Calculated properties

Calculations on trigonal Ga$_{7}$AlN$_{4}$P$_{4}$ (P3m1) with PBEsol yield a lowest optical-branch frequency at the BZ center (negative for an imaginary mode) of 43.11 1/cm.
Calculations on MgSnTeO6 (P312) with SCAN+rVV10 yield an atomic volume of 11.6 Å3/atom.
Calculations on monoclinic SrBiS$_{2}$Cl (C2/m) with PBEsol yield a calculated bandgap energy of 1.86 eV.
With PET-MAD-S 1.6+D3(BJ) (machine-learned potential), we obtain for hexagonal Al$_{3}$P$_{2}$As (P6$_{3}$mc) a stiffness matrix element C44 of 37.18 GPa, a Poisson's ratio ν$_{H}$ in the Hill approximation of 0.259, an empirically predicted hardness H$_{V}$ of 6.875 GPa, a polycrystalline longitudinal elastic wave velocity v$_{l}$ of 6.991 km s⁻¹, a speed of sound (shear waves, polycrystal) of 3.987 km s⁻¹ and a Debye temperature Θ$_{D}$ from the average sound velocity of 477.8 K.
Calculations on hexagonal YTiNi$_{4}$Ga$_{2}$ (P$\bar{6}$m2) with PBEsol yield an electron-phonon resistivity at 300 K of 32.1 μΩ·cm.
With r2SCAN, we obtain for InGeGaTe3 (I4mm) (+2% biaxial strain in the (100) plane) an elastic strain energy of 4.032 meV atom⁻¹ and an average in-plane stress (σ$_{xx}$ + σ$_{yy}$)/2 (tensile > 0) of 1.229 GPa.
Calculations on trigonal HfSn$_{2}$O$_{6}$ (P$\bar{3}$1m) with HSE06 yield an atomic volume of 12.1 Å3/atom.
With PET-OMat-S (machine-learned potential), we obtain for rhombohedral Li$_{3}$CaRu$_{2}$Ga$_{6}$ (R3m) an atomic volume of 17.3 Å3/atom.
Calculations on tetragonal MgCo$_{2}$Al$_{3}$ (P4/mmm) with HSE06 yield a near-Fermi-level density of states (DOS, window half-width ≈ 0.2 eV) of 0.270 states/eV per atom.
With PBEsol, we obtain for CoCN2 (P63/mmc) a near-Fermi-level density of states (DOS, window half-width ≈ 0.2 eV) of 0.357 states/eV per atom.
Calculations on VClBr3 (Pmn21) (at 4 GPa) with r²SCAN+rVV10 yield a net spin moment of 0.20 μB per atom.
With LDA, we obtain for trigonal ZrNi$_{2}$P$_{2}$ (P$\bar{3}$m1) an E$_{f}$ of -1.02 eV/atom.
Calculations on tetragonal Ca$_{2}$GeSiN$_{4}$ (I$\bar{4}$) with LDA+SOC (remark: doubtful: it includes the strain energy of another functional's geometry) yield an E$_{f}$ of -1.28 eV/atom.
With r2SCAN, we obtain for orthorhombic GeSi$_{3}$ (Pmmn) a length of lattice vector a of 3.888 Å, a b-axis lattice constant of 7.775 Å, a lattice parameter c of 5.485 Å, a volumetric mass density of 3.142 g/cm^3 and a mean nearest-neighbour (NN) spacing of 2.363 Å.
Calculations on tetragonal NiSn$_{4}$ (I4/mmm) (ε$_{biax}$ = -1.2% in the (001) plane) with r2SCAN yield an atomic volume of 23.2 Å3/atom.
As measured, unstrained Fe3Ge (P63/mmc) has a volume of 12.21 Å³/atom (diffraction). Calculations on Fe3Ge (Pm-3m) (-0.8% biaxial strain in the (001) plane) with r2SCAN yield an atomic volume of 12.2 Å3/atom.
With SevenNet-l3i5 (machine-learned potential), we obtain for GaAlB2N4 (Cm) (-2.4% biaxial strain in the (100) plane, other dimensions held) an elastic strain energy of 19.83 meV atom⁻¹ and an average in-plane stress (σ$_{xx}$ + σ$_{yy}$)/2 (tensile > 0) of -16.54 GPa.
With GW (G0W0@r²SCAN), we obtain for monoclinic ScHOSe (P2$_{1}$/m) (using the YHOSe cell parameters) a calculated bandgap energy of 3.15 eV.
As measured, CsBr (Pm-3m) has a shear modulus of 8.6 GPa. As measured, CsBr (cubic, Pm-3m) has a Young's modulus of 23 GPa (293 K, polycrystal average from single-crystal data). As measured, CsBr (phase not stated) has a Poisson's ratio of 0.256 (polycrystal, 80 K, Hill average computed from single-crystal elastic constants). Calculations on hexagonal CsBr (P6$_{3}$/mmc) (starting from the wurtzite structure) with PBEsol yield a Hill-averaged shear modulus G$_{H}$ of 2.33 GPa, a Hill-averaged Young's modulus of 6.47 GPa, an energy relative to the CsCl-type phase of 40.64 meV atom⁻¹ and a Poisson's ratio ν$_{H}$ in the Hill approximation of 0.387.
Calculations on TiZrW2N4 (Amm2) with PBEsol yield a lowest optical-branch frequency at the BZ center (negative for an imaginary mode) of 177.8 1/cm.
With LAK, we obtain for L12 Mn$_{3}$Ge (Pm$\bar{3}$m) (+2.4% [001] uniaxial strain) (remark: doubtful) an elastic strain energy of 1.042 meV atom⁻¹ and an applied uniaxial stress (σ > 0 for tension) of 1.210 GPa.
With HLE17, we obtain for cubic NaRbKSb (F$\bar{4}$3m) (remark: doubtful) a harmonic mean of the directional hole effective masses of 2.688 m₀.
Calculations on SnHgAu2SSe3 (Cm, No. 8) with HSE06 (remark: doubtful: the k-points may have missed a band edge, or a crossing of bands) yield a calculated direct gap E$_{g}$,dir of 0.290 eV.
Calculations on Pt2PdSi (Fmmm) (on the lattice of Pt2PdAl) with BLYP yield a near-Fermi-level density of states (DOS, window half-width ≈ 0.2 eV) of 0.250 states/eV per atom.
Calculations on rhombohedral NbB$_{3}$ (R$\bar{3}$m) (using the MoB$_{3}$ cell parameters) with MACE-MPA-0 (machine-learned potential) yield a lowest optical-branch frequency at the BZ center (negative for an imaginary mode) of 207.6 1/cm.
Calculations on monoclinic AuAlS$_{2}$ (P2/c) (+1.5% [001] uniaxial strain) with HSE06 yield a calculated bandgap energy of 1.44 eV.
Calculations on Ti3WAl2 (P4/mmm) with MACE-MPA-0 (machine-learned potential) yield an atomic volume of 16.3 Å3/atom.
Calculations on orthorhombic Al$_{5}$SbAs$_{4}$ (Immm) with PBEsol yield a bulk modulus K of 84 GPa.
Calculations on ZnHfN2 (I-42d) (+0.8% biaxial strain in the (001) plane) with PBEsol yield a lowest optical-branch frequency at the BZ center (negative for an imaginary mode) of 133.6 1/cm, a mean high-frequency relative permittivity of 6.910, an orientationally averaged refractive index in the long-wavelength limit of 2.629 and a double refraction (n$_{e}$ − n$_{o}$) of 0.040.
With WC, we obtain for orthorhombic TiMoNi (Fmmm) a near-Fermi-level density of states (DOS, window half-width ≈ 0.2 eV) of 1.083 states/eV per atom.
Calculations on M'-GdTaO$_{4}$ ((001) in-plane biaxial strain of +2%, no out-of-plane cell relaxation) with PET-OMat-S (machine-learned potential) yield a lowest optical-branch frequency at the BZ center (negative for an imaginary mode) of 81.38 1/cm.
With TM, we obtain for tetragonal GaAlP$_{2}$ (P$\bar{4}$m2) (under 4.5 GPa) an atomic volume of 19.3 Å3/atom.